Calculated properties

At the revPBE+D3 level, antifluorite dilithium telluride (under uniaxial strain of -4.5% in the [001] direction) shows a volume of 21.6 Å³/atom. In experiments on unstrained Li2Te (Fm-3m), the volume is 22.93 Å³/atom (diffraction). According to PET-MAD-S 1.6 (machine-learned potential), Pt2CuHg (Fm-3m, No. 225) has a volume of 15.8 Å³/atom. According to MACE-MPA-0+D3(BJ) (machine-learned potential), Ag2ZnSiSe4 (C2, No. 5) (C2 configuration) has a volume of 23.8 Å³/atom. At the MACE-MPA-0 (machine-learned potential) level, L12 trinickel silicide shows a volume of 10.8 Å³/atom. According to r²SCAN, HfTiN2 (C2/m, No. 12) has a volume of 10.6 Å³/atom. According to PBEsol, Sn3Si3CGe5 (P3m1, No. 156) has a volume of 22.6 Å³/atom. At the TPSS level, rutile germanium oxide (at p = 3 GPa) shows a volume of 9.6 Å³/atom. Experiment gives GeO2 (P42/mnm) at ambient pressure a volume of 9.23 Å³/atom (diffraction). According to PBE, Hf2TiMoSi2 (P21/m, No. 11) (biaxially strained by -1.2% in the (010) plane) has a volume of 16.8 Å³/atom.